Computed values

When Mn₂ZnAs₂ (P3̄m1) is calculated with HSE06+D3 (remark: D3 may have made this false), the average volume per atom is 19.1 A^3/atom. Experimentally, Mn2ZnAs2 (P-3m1) has a volume of 19.13 Å³/atom (diffraction).
We ran r2SCANh on rock-salt LaS (Fm-3m) and found that its average volume per atom is 25.4 A^3/atom. In the lab, it shows a volume of 24.24 Å³/atom (diffraction).
When Eu₃Sb₄S₉ (Pnma) is calculated with BLYP (remark: it relaxed far from the starting structure), the average volume per atom is 27.6 A^3/atom. Experiment gives Eu3Sb4S9 (Pnma) a volume of 24.77 Å³/atom (diffraction).
We ran revPBE+D3 on K₂EuSiSe₅ (P2₁/c) and found that its average volume per atom is 27.2 A^3/atom. In experiments on it, the volume is 28.44 Å³/atom (171 K, diffraction).
When InPS₄ (I4̄) is calculated with PBE+D3, the average volume per atom is 23.7 A^3/atom. As measured, it has a volume of 23.87 Å³/atom (diffraction).
When BaTi₅O₁₁ (P2₁/c) is calculated with r2SCAN+D3, the average volume per atom is 11.7 A^3/atom. As measured, it has a volume of 11.77 Å³/atom (diffraction).
When B2 IrAl is calculated with PBEsol, the average volume per atom is 13.4 A^3/atom.
When YAu₂ (I4/mmm) is calculated with PET-OMATPES (a learned potential that was trained on r2SCAN), at its own relaxed structure and not DFT's, the average volume per atom is 20.9 A^3/atom.
When alpha-WSi₂ is calculated with BLYP, the average volume per atom is 14.3 A^3/atom. Experiment gives it a volume of 13.48 Å³/atom (diffraction).
We ran optB88-vdW on rock-salt PbSe and found that its average volume per atom is 29.8 A^3/atom. Experiment gives it a volume of 28.45 Å³/atom (120 K, diffraction).
We ran MACE-MPA-0 (a learned potential that was trained on PBE), at its own relaxed structure and not DFT's on B1 CdO and found that its average volume per atom is 13.6 A^3/atom. When it is measured, the volume is 12.94 Å³/atom (diffraction).
When Heusler Pd₂ZrAl (Fm3̄m) is calculated with MS2, the average volume per atom is 16.4 A^3/atom.
We ran vdW-DF-cx on NdB6 (Pm-3m) and found that its average volume per atom is 10.0 A^3/atom. In the lab, NdB6 (Pm-3m) shows a volume of 10.05 Å³/atom (diffraction).
We ran r²SCAN on Ni2ZrAl (Fm-3m) and found that its average volume per atom is 14.1 A^3/atom.
We ran r2SCANh on cubic BaZrO₃ and found that its average volume per atom is 14.8 A^3/atom. Measurements on it find a volume of 14.73 Å³/atom (diffraction).
We ran r²SCAN on Pd₂ZrGa (Fm3̄m) and found that its average volume per atom is 16.5 A^3/atom.